Q: What does r²SCAN give for CuPt in P4/mmm (+0.75% shear strain between [100] and [001])?
A: The density of states within about 0.2 eV of the Fermi level is 0.826 states/eV per atom, the energy relative to the unstrained cell is 0.213 meV/atom and the shear stress is 0.692 GPa.

Task: estimate the PBEsol result for CaGa2ZrO6 in I-42m (at 5 GPa).
Answer: volume 10 Å³/atom

Task: estimate the LDA result for α-WB in I41/amd (-2% biaxial strain in the (001) plane).
Answer: volume 10 Å³/atom
When unstrained WB (I41/amd) is measured, the volume is 10.27 Å³/atom (diffraction).

Task: estimate the SCAN result for CaF2-type nickel disilicide.
Answer: density of states within about 0.2 eV of the Fermi level 0.279 states/eV per atom and mean Fermi velocity 6.788 10⁵ m/s

Task: estimate the B3LYP result for AgLaNb2O7 in I-4m2 (at 7.5 GPa).
Answer: calculated smallest direct gap 2.161 eV

Q: What does PBE give for Al2As3Ga in Cmcm (at 6 GPa) (remark: doubtful)?
A: The lattice constant b is 22.66 Å.

Task: estimate the SevenNet-l3i5 (machine-learned potential) result for Ru5Ni3Ge4 in Pmm2.
Answer: formation energy -0.2 eV/atom

Q: What does PET-MAD-S 1.6 (machine-learned potential) give for rock-salt LaO in Fm-3m?
A: The bulk modulus is 113 GPa.

Task: estimate the RPBE result for CrMoO9W in P2/m (remark: doubtful: it includes the strain energy of another functional's geometry).
Answer: formation energy -1.5 eV/atom

Q: What does GFN1-xTB (tight binding) give for Mo3S8Ta in Pmm2 (remark: doubtful: it relaxed to a cell whose proportions differ from the given one's by over 8%)?
A: The density of states within about 0.4 eV of the Fermi level is 0.295 states/eV per atom.

Task: estimate the WC result for ordered GaP0.75Sb0.25 in Amm2.
Answer: volume 22 Å³/atom

Task: estimate the PBE result for ordered Si0.125Ge0.875 in P3m1.
Answer: formation energy 0.0 eV/atom

Task: estimate the r²SCAN result for delta-TiH2 in Fm-3m (+2.4% uniaxial strain along [111], other dimensions held).
Answer: lowest optical phonon at the zone centre (negative if imaginary) 1012 cm⁻¹

Q: What does HSE06 give for ordered Hf0.5Zr0.5Se2 in P-3m1 ((0001) in-plane biaxial strain of +1%)?
A: The calculated band gap is 0.8 eV.

Q: What does PBEsol give for C3Hf2Pb3Sn2 in R3m?
A: The density of states within about 0.2 eV of the Fermi level is 0.482 states/eV per atom.

Task: estimate the PW91 result for ZrCd2 in Fd-3m.
Answer: density of states within about 0.2 eV of the Fermi level 1.350 states/eV per atom

Task: estimate the r²SCAN result for Ni2O9P2V in I4cm.
Answer: largest spin moment on one atom 1.720 μB

Task: estimate the Stillinger-Weber (force field) result for cadmium(II) telluride in P6_422 (uniaxially strained by +2% along [0001]).
Answer: volume 33 Å³/atom
Measurements on unstrained CdTe (F-43m) find a volume of 34.01 Å³/atom (diffraction).

Task: estimate the SevenNet-l3i5 (machine-learned potential) result for ordered Hf0.5Zr0.5O2 in Cmmm ((001) in-plane biaxial strain of +1.5%).
Answer: energy relative to the unstrained cell 5.797 meV/atom and mean in-plane stress, positive in tension 4.669 GPa

Q: What does BLYP give for ordered W0.8Mo0.2 in C2/m ((100) in-plane biaxial strain of +2.4%)?
A: The volume is 17 Å³/atom.

Q: What does PBEsol give for Cl8Hf3Na2 in R3m ((11-20) in-plane biaxial strain of +3%) (remark: doubtful: the gap is so narrow that the bands may be inverted)?
A: The hole mass (harmonic mean over directions) is 1.607 m_e.

Task: estimate the PBE result for Al3As2PO12 in C2 (+1.6% uniaxial strain along [001]) (remark: doubtful).
Answer: hole mass (harmonic mean over directions) 7.536 m_e

Q: What does PBE give for Ba2SrTi3O9 in Pm (-1.6% biaxial strain in the (001) plane)?
A: The lattice constant a is 4.000 Å, the lattice constant b is 3.903 Å, the lattice constant c is 12.59 Å, the density is 5.491 g/cm³, the mean distance to the nearest neighbour is 2.051 Å and the shortest distance from Sr to its first shell of neighbours is 2.642 Å.

Q: What does r²SCAN give for CNNbTa in Pmm2?
A: The longest distance from Nb to its first shell of neighbours is 2.256 Å.